{"formula": "rhombohedral PtPd2Ge4(10-11) surface", "sg": "R-3m", "case": "13.5 Å thin film", "xc": "DFT (r2SCAN)", "work function φ [eV]": 4.74}
{"formula": "orthorhombic LiHTe(110) surface", "sg": "Pmc2_1", "case": "3.7 Å thin film", "xc": "DFT (PBEsol)", "specific surface energy [J m-2]": 0.18}
{"formula": "Cd3O2S", "sg": "Cc", "case": "(010) surface, 11.3 Å film", "xc": "r2SCAN+rVV10", "ionization energy [eV]": 6.16}
{"formula": "rhombohedral HfNbV2C4", "sg": "R3m", "xc": "PET-OMAD-S (machine-learned potential)", "C44 [GPa]": 189.4, "polycrystalline Poisson's ratio ν (Hill average)": 0.242}
{"formula": "orthorhombic YIrGe(110) surface", "sg": "Pnma", "case": "3.6 Å thin film", "xc": "hybrid DFT (HSE06)", "calculated E_g [eV]": 0.00}
{"formula": "cubic K2HfTeO6", "sg": "Fm-3m", "case": "neutral O monovacancy (V_{O}), 40-atom supercell", "xc": "DFT (r2SCAN)", "calculated largest eigenvalue gap in the neighborhood of the Fermi level [eV]": 2.181, "calculated occupied-unoccupied gap [eV]": 2.181}
{"formula": "monoclinic HfTi2TaS2Te5Se", "sg": "Pm", "xc": "TPSS", "mean density of states in a window of roughly ±0.4 eV centred on E_F [states/eV per atom]": 0.467}
{"formula": "monoclinic NaAgF2(100) surface", "sg": "C2/m", "case": "5.4 Å thin film", "xc": "DFT (r2SCAN)", "specific surface energy [J m-2]": 0.26}
{"formula": "monoclinic Ca4O3F2(001) surface", "sg": "C2/m", "case": "14.3 Å thin film", "xc": "hybrid DFT (HSE06)", "CBM depth below vacuum [eV]": 0.92}
{"formula": "tetragonal FePt3", "sg": "P4/mmm", "case": "Sn at the Fe position (Sn_{Fe}), 1 in every 8 substituted", "xc": "SevenNet-l3i5 (machine-learned potential)", "energy of substitution [eV]": -0.73}
{"formula": "KZrF5", "sg": "Immm", "xc": "DFT (PBEsol)", "formation energy per atom [eV atom⁻¹]": -3.52}
{"formula": "Sb2SeS3", "sg": "Cm", "xc": "PET-OMat-S+D3(BJ) (machine-learned potential)", "polycrystalline shear modulus in the Voigt-Reuss-Hill approximation [GPa]": 19.72, "polycrystalline Young's modulus (Hill) [GPa]": 49.71, "maximum zone-centre vibrational frequency of the computational cell [cm-1]": 363.5, "ΔH_mix relative to SbSe2 (C2/m) and SbS2 (C2/m) [meV/atom]": 2.705, "polycrystalline Poisson's ratio ν (Hill average)": 0.261}
{"formula": "Ag2Au6InSb", "sg": "C2", "xc": "vdW-DF-cx", "formation energy per atom [eV atom⁻¹]": -0.03}
{"formula": "monoclinic Sc2Co7NiAl2", "sg": "Pm", "case": "well-separated dopants", "xc": "DFT (r2SCAN)", "mean density of states in a window of roughly ±0.4 eV centred on E_F [states/eV per atom]": 0.809, "spin polarization near the Fermi level [%]": -39.50, "net spin magnetization integrated over the cell [Bohr magnetons]": 20.74, "maximum local spin moment [Bohr magnetons]": 1.723, "pair association energy (negative favors association) [eV]": -0.046}
{"formula": "Au3O4", "sg": "P21/c", "case": "(010) surface, 13.6 Å film", "xc": "DFT-LDA", "remark": "doubtful: it includes the strain energy of another functional's geometry", "specific surface energy [J m-2]": 1.14}
{"formula": "monoclinic ZrTiTe4", "sg": "P2/m", "xc": "r2SCAN+D3(BJ)", "a [Å]": 6.621, "lattice constant b [Å]": 3.885, "cell length c [Å]": 6.740, "expt.": "c = 6.55 Å (X-ray diffraction, on the paper's own axes)"}
{"formula": "monoclinic NdY3S6", "sg": "P2_1/m", "xc": "DFT (PBEsol)", "calculated E_g [eV]": 0.28}
{"formula": "L12 TaCo3", "case": "Hf at the Ta position (Hf_{Ta}), 1 in every 8 substituted", "xc": "DFT (PBEsol)", "mean density of states in a window of roughly ±0.4 eV centred on E_F [states/eV per atom]": 1.133}
{"formula": "rhombohedral CrI3", "sg": "R-3", "case": "2D slab, 1 layer thick", "xc": "r2SCAN+rVV10", "net spin moment [μ_B/atom]": 0.75}
{"formula": "tetragonal BaAg2Bi2(100) surface", "sg": "P4/nmm", "case": "4.9 Å thin film", "xc": "DFT (r2SCAN)", "mean distance to the closest neighbouring atom [Å]": 2.924, "slab thickness d between the centres of the outermost atoms [Å]": 3.358, "closest atom–atom distance [Å]": 2.798}
{"formula": "hexagonal Mg3Y3CuZn2(10-10) surface", "sg": "P-62m", "case": "6.4 Å thin film", "xc": "hybrid DFT (HSE06)", "calculated E_g [eV]": 0.00}
{"formula": "rhombohedral KNa2BiBr6", "sg": "R3", "case": "neutral Na monovacancy (V_{Na}) (site 2 of 2), 30-atom supercell", "xc": "r2SCAN+D3(BJ)-ATM", "net spin magnetization integrated over the cell [Bohr magnetons]": 1, "maximum local spin moment [Bohr magnetons]": 0.096}
{"formula": "trigonal CaMgPt2Al2", "sg": "P-3m1", "case": "Zn at the Al position (Zn_{Al}), 1 in every 12 substituted", "xc": "DFT (PBEsol)", "remark": "doubtful", "mean density of states in a window of roughly ±0.4 eV centred on E_F [states/eV per atom]": 0.378}
{"formula": "TiRh5Ga4", "sg": "P4/mmm", "case": "(110) surface, 4.2 Å film", "xc": "DFT (r2SCAN)", "mean density of states in a window of roughly ±0.2 eV centred on E_F [states/eV per atom]": 0.628}